Simulation summary

compound, space group, system, theory, remark, result, measured
stannite Cu2CdSnSe4, I-42m, "Pd substituting for Cu, 25% Pd", hybrid DFT (HSE06), -, calculated largest eigenvalue gap in the neighborhood of the Fermi level 0.537 eV; calculated electronic gap between occupied and empty levels 0.000 eV, undoped Cu2CdSnSe4 (I-42m): band gap = 0.96 eV
Mo3Al8, No. 12, "vanadium on the Mo site (11-fold site), 1-in-9 replacement", SevenNet-0 (machine-learned potential), doubtful: it relaxed to a cell whose proportions differ from the given one's by over 8%, substitutional energy 0.60 eV, -
Hf5Zn, No. 123, "(110) slab, d_slab = 6.7 Å", hybrid DFT (HSE06), -, average DOS within approximately ±0.2 eV of the Fermi level 1.087 states/eV per atom, -
AlIn2Sb3, No. 44, -, SOGGA, -, average DOS within approximately ±0.4 eV of the Fermi level 0.349 states/eV per atom, -